Calculated properties

When Pd3V (I4/mmm) is measured, the bulk modulus is 180.3 GPa (ultrasonic sound velocities at 10 MHz). PBEsol predicts that L12 Pd3V has a bulk modulus of 212 GPa.
PBEsol gives orthorhombic KNbSe3 [Amm2] a bulk modulus of 39 GPa.
SevenNet-0 (machine-learned potential) predicts that monoclinic BrClH2O2Rb4 [Pm] has a bulk modulus of 15 GPa.
PET-OMAD-S (machine-learned potential) gives MgHfGa2 [P4/mmm] a bulk modulus of 80 GPa.
PET-OMAD-S (machine-learned potential) gives trigonal O6SnSrTe [P312] a bulk modulus of 90 GPa.
HISS predicts that cubic Li3Te4V [P-43m] has a bulk modulus of 8 GPa.
HSE06 gives orthorhombic Al3CuRu2 [Cmmm] a bulk modulus of 191 GPa.
PBEsol gives CoRu3Ni4 [P4/mmm] a bulk modulus of 269 GPa.
rVV10 predicts that triclinic Cl6PtSe2 [P-1] has a bulk modulus of 16 GPa.
PBEsol gives orthorhombic MnNi5 [Cmmm] a bulk modulus of 209 GPa.
Stillinger-Weber (force field) predicts that CdZn3Te2Se2 [Pmm2] has a bulk modulus of 64 GPa.
PBEsol predicts that Ba2Zn2OSe2F2 [I4/mmm] has a bulk modulus of 68 GPa.